{"formula": "MoW2O9", "sg": "Cmmm", "xc": "PET-MAD-S 1.6 (machine-learned potential)", "atomic volume [Å³ per atom]": 14.9}
{"formula": "monoclinic In2SiGeO7", "sg": "No. 8", "case": "fixed Y2SiGeO7 cell", "xc": "r²SCAN", "conduction-band effective mass [m_0]": 0.29}
{"formula": "hexagonal AlP2N3", "sg": "No. 187", "xc": "LDA", "remark": "doubtful: it includes the strain energy of another functional's geometry", "formation enthalpy [eV/atom]": -0.30}
{"formula": "cubic ZnIr4Zr", "sg": "No. 216", "xc": "SevenNet-l3i5 (machine-learned potential)", "atomic volume [Å³ per atom]": 16.8}
{"formula": "hexagonal Co6WTa", "sg": "No. 187", "case": "+1.5% biaxial strain parallel to (11-20)", "xc": "PET-OMat-S (machine-learned potential)", "atomic volume [Å³ per atom]": 12.0}
{"formula": "orthorhombic ordered SnS0.5Se0.5", "sg": "No. 25", "case": "under uniaxial strain of -1% in the [010] direction", "xc": "PET-OMat-S (machine-learned potential)", "atomic volume [Å³ per atom]": 26.6}
{"formula": "CaMgAsBr", "sg": "Pmm2", "case": "on the lattice of CaMgAsI", "xc": "GGA-PBEsol", "remark": "without LO-TO splitting", "ω_max(Γ) [cm⁻¹]": 324}
{"formula": "orthorhombic Cu4CaLi", "sg": "No. 65", "xc": "AM05", "lowest optical phonon frequency at Γ (imaginary shown as negative) [cm⁻¹]": 98.16}
{"formula": "hexagonal GeC", "sg": "No. 186", "case": "fixed SiC cell", "xc": "PET-OMAD-S (machine-learned potential)", "remark": "without LO-TO splitting", "ω_max(Γ) [cm⁻¹]": 903}
{"formula": "monoclinic ordered Mg0.5Zn0.5O", "sg": "No. 8", "xc": "HSE06@PBE", "computed minimum vertical band gap [eV]": 3.886, "measured": "Mg0.5Zn0.5O (alloy, P63mc): band gap = 4.5 eV (film)"}
{"formula": "tetragonal CrWN", "sg": "No. 129", "case": "under uniaxial strain of +2% in the [110] direction", "xc": "rSCAN", "density of states N(E) averaged over approximately EF ± 0.2 eV [states/eV per atom]": 0.441}
{"formula": "tetragonal Sn5CdO6", "sg": "No. 99", "xc": "rev-vdW-DF2", "lattice parameter a [Å]": 3.897, "cell parameter along the c axis [Å]": 14.27, "D_calc [g/cm^3]": 6.144, "average nearest-neighbor distance [Å]": 2.233}